Simulation summary

LaNi3 in R-3m, at 12 GPa
functional: SevenNet-0 (machine-learned potential)
average volume per atom: 14.0 Å3/atom
measured: LaNi3 (R-3m) at ambient pressure: volume 15.56 Å³/atom (diffraction)

TaNb3TiN5 in R3m, at a pressure of 4 GPa
functional: DFT (PBEsol)
unit-cell parameter a: 3.053 Å
lattice parameter c: 37.69 Å
theoretical density: 9.459 g/cm^3
average nearest-neighbour interatomic distance: 2.149 Å
mean Ti-site bond distance (CN = 6): 2.112 Å

Cd2HgF6 in Immm, -1% equibiaxial strain in (100)
functional: SevenNet-l3i5 (machine-learned potential)
E_strain: 0.914 meV per atom
direction-averaged in-plane stress σip (positive for tension): -1.045 GPa

boron nitride in P-6m2, (0001) in-plane biaxial strain of +3%, no out-of-plane cell relaxation
functional: optB88-vdW
remark: without LO-TO splitting
highest phonon wavenumber at q = 0 (without LO–TO splitting): 1215 cm⁻¹
measured: unstrained BN (hexagonal, AA' stacking, P63/mmc): highest zone-centre phonon 1367 cm⁻¹ (infrared spectroscopy)

HfW3C2 in P63/mmc
functional: BLYP
electronic density of states near the Fermi level (within about 0.4 eV): 0.733 states/eV per atom

SrBiCuS3 in Cmcm
functional: HSE06 hybrid DFT
calculated bandgap energy: 2.33 eV

B2 TiRu in Pm-3m, +2.4% uniaxial strain along [110], other dimensions held
functional: PET-OMat-S (machine-learned potential)
E_strain: 8.626 meV per atom
σ (uniaxial, tension positive): 7.681 GPa

TiW in R-3m
functional: r2SCAN meta-GGA
electronic density of states near the Fermi level (within about 0.2 eV): 1.400 states/eV per atom
⟨vF⟩: 3.867 10⁵ m/s